First-principles data

formula & symmetry & case & measured & method & V/N [Å^3/atom] \\
\hline
ZrWMo & Imma & biaxially strained by +0.5% in the (001) plane & - & DFT (PBEsol) & 18 \\
SiGe & P-6m2 & - & - & DFT (PBEsol) & 21 \\
gold (Au) & - & - & volume 16.88 Å³/atom (293 K, diffraction) & PET-OMAD-S (machine-learned potential) & 17 \\
BaCuNiSb2 & I-4m2 & - & - & DFT (PBE) & 24 \\
CuGe3Te4 & Cmmm & +1.6% uniaxial strain parallel to [001] & - & DFT (PBE) & 25 \\
TaPtSi2 & P4/mmm & - & - & DFT (r2SCAN) & 15 \\
IrPt & P4/mmm & - & - & DFT (PBE) & 15 \\
CdHgTe2 & P3m1 & 1 GPa & - & DFT (PBE) & 35 \\
CrB-type strontium monosilicide & - & - & volume 27.64 Å³/atom (diffraction) & PET-MAD-S 1.6 (machine-learned potential) & 28 \\
Ba2FeNbO6 & Amm2 & - & - & SevenNet-0 (machine-learned potential) & 14 \\
Ta3SeI7 & P63mc & 8 GPa & - & PET-MAD-S 1.6+D3(BJ) (machine-learned potential) & 26 \\
In3PAs2 & I-4m2 & - & - & DFT (PBE) & 28 \\